In experiments on PbZrO3 (Pbam), the volume is 14.27 Å³/atom (100 K, diffraction). GGA-PBEsol gives cubic PbZrO3 a volume of 14.1 Å³ per atom.

PET-OMAD-S (machine-learned potential) gives NiAs-type NiBi (+1% [0001] uniaxial strain) a volume of 18.9 Å³ per atom.

GGA-PBE predicts that W2N [P42/mnm] (in the unit cell of Ti2N) has a density of states within about 0.2 eV of the Fermi level of 0.567 states/eV per atom.

HSE06@PBE gives Cs3BiSbBr9 [P3m1] (+1.12% shear strain between [11-20] and [1-100]) a calculated smallest direct gap of 2.766 eV.

CHGNet 0.3.0+D3(BJ) (machine-learned potential) gives CaAl2HfO6 [R32] a volume of 9.9 Å³ per atom.

Experimentally, PtAs2 (Pa-3) has a bulk modulus of 220 GPa (high-pressure equation of state). GGA-PBE gives PtAs2 [Pa-3] a bulk modulus of 133 GPa.

GGA-PBE predicts that ZnSnN2 [P-4m2] (remark: doubtful) has a shear modulus (Hill average) of 64.22 GPa, a Young's modulus (Hill average) of 166.1 GPa, an elastic constant C11 of 254.8 GPa, an elastic constant C12 of 55.23 GPa, an elastic constant C13 of 106.4 GPa and an elastic constant C33 of 167.5 GPa.

In experiments on unstrained KNbO3 (Amm2), the volume is 12.94 Å³/atom (diffraction). PET-OMAD-S+D3(BJ) (machine-learned potential) gives orthorhombic perovskite KNbO3 (-1% [100] uniaxial strain) a volume of 12.5 Å³ per atom.